Within PBEsol, ScZrCu2 (P4/mmm) is found to have a lattice constant a of 3.176 Å, a lattice constant c of 6.577 Å, a density of 6.590 g/cm³, a mean distance to the nearest neighbour of 2.771 Å and a shortest distance between two atoms of 2.758 Å. hexagonal Fe3Ge was studied in LDA, where its magnetic moment equals 1.45 μB per atom. Measurements on it find a net moment of 1.5 μB/atom (by magnetisation measurements). Within PBEsol, the (110) L10 PtNi surface (film thickness 5.7 Å) is found to have a work function of 5.50 eV. NbWS4 (Cm, #8) was studied in PBE+D3(BJ), where its density of states within about 0.2 eV of the Fermi level equals 0.449 states/eV per atom.